DFT results

MoSSe (space group P-6m2), P substituting for Se, 1 in 8 | optB86b-vdW | calculated gap between filled and empty levels 0.000 eV
LuScSbBi (space group R3m), (11-20) surface, 8.6 Å film | DFT (LDA) | density of states within about 0.2 eV of the Fermi level 0.305 states/eV per atom
MgZn2Te3 (space group P3m1), antimony on the magnesium site (Sb_Mg), sublattice concentration 1/4 | DFT-HSE06 | calculated gap between filled and empty levels 0.101 eV | largest spin moment on one atom 0.311 μB
Sr3CaAl6O13 (space group R3m) | DFT-PBEsol | mean electron effective mass 0.45 m_e
BaTaNb2O6 (space group Amm2), neutral oxygen vacancy defect (Vac_O) (next to 2 Nb and 2 Ta), 30-atom supercell, referenced to the pure elements | DFT (LDA) | formation energy 5.5 eV
In3NP2 (space group P3m1), (11-20) surface plane, slab thickness = 5.9 Å | HSE06+D3(BJ) | calculated band gap 1.3 eV
B3 ZnO, (110) surface plane, slab thickness = 6.5 Å | HSE06@PBE | electron affinity 4.6 eV; vs experimental value: ZnO (wurtzite, P63mc): electron affinity = 4.35 eV
AlSb, (110)-oriented slab, around 9 angstroms thick, outermost antimony swapped out for phosphorus | DFT-r2SCAN | ionization energy 5.3 eV
La2O2Se (space group P-3m1), neutral lanthanum vacancy defect (Vac_La), 30 atoms/cell | DFT-PBEsol (remark: doubtful) | net spin moment of the cell 0.912 μB
cubic Ti2C, neutral carbon vacancy defect (Vac_C), 24-atom simulation cell, C-rich chemical potentials | DFT-PBEsol | formation energy 3.1 eV
NaLiTaNbO6 (space group R3) | r2SCAN+rVV10 (remark: doubtful: it includes the strain energy of another functional's geometry) | formation energy -2.8 eV/atom
PbHfNP (space group R3m), 2D sheet, 1 ML | DFT-PBEsol (remark: doubtful) | work function 4.9 eV
delafossite CuRhO2 (space group R-3m), neutral native rhodium interstitial (Rh_i), 28-atom supercell, referenced to the pure elements | DFT-PBEsol (remark: doubtful: it includes the strain energy of another functional's geometry) | formation energy 2.8 eV
rutile-type ZrO2, bismuth on the zirconium site (Bi_Zr), sublattice concentration 1/8 | DFT-r2SCAN | lattice constant a 4.895 Å | lattice constant c 3.292 Å | mean distance from the doped site to its 6 nearest neighbours 2.217 Å | change in volume per atom 2.228 %
SrZrNi4P4 (space group C2/m), neutral antisite nickel on the phosphorus sublattice (Ni_P) (site 1 of 2), 30 atoms/cell | DFT-PBEsol | density of states within about 0.4 eV of the Fermi level 0.474 states/eV per atom
LiNbF6 (space group R-3) | DFT-PBEsol | lattice constant c 13.56 Å; vs experimental value: a = 5.318, c = 13.586 Å (299 K, synchrotron powder XRD)
ordered Ga0.5In0.5Sb (space group Cm) | DFT-r2SCAN | lattice constant a 6.360 Å | lattice constant b 5.762 Å | lattice constant c 6.527 Å | density 6.940 g/cm³ | mean distance to the nearest neighbour 2.861 Å | mean distance from In to its 5 nearest neighbours 3.032 Å
HfSSe (space group P21/m) | rev-vdW-DF2 | mean electron effective mass 0.74 m_e
GeAsSe, sheet | DFT (LDA) | ionization energy 5.9 eV
bcc Nb | DFT-PBE | volume 18 Å³/atom; vs experimental value: volume = 17.98 Å³/atom (diffraction)
CoNi3Al4 (space group P4/mmm), rhodium on the cobalt site (Rh_Co), sublattice concentration 1/4 | DFT-PBEsol | lattice constant a 2.856 Å | lattice constant c 11.52 Å | mean distance from the doped site to its 8 nearest neighbours 2.513 Å | change in volume per atom 1.160 %
ordered W0.5Mo0.5SSe (space group Cm), 2D sheet, 1 ML | GLLB-SC | hole mass (harmonic mean over directions) 0.489 m_e
Zr2CS MAX phase (space group P63/mmc), nitrogen on the carbon site (N_C), sublattice concentration 1/8 | DFT-PBEsol | substitution energy -1.5 eV
1T-HfS2 (space group P-3m1) | optB88-vdW | hole mass (harmonic mean over directions) 0.789 m_e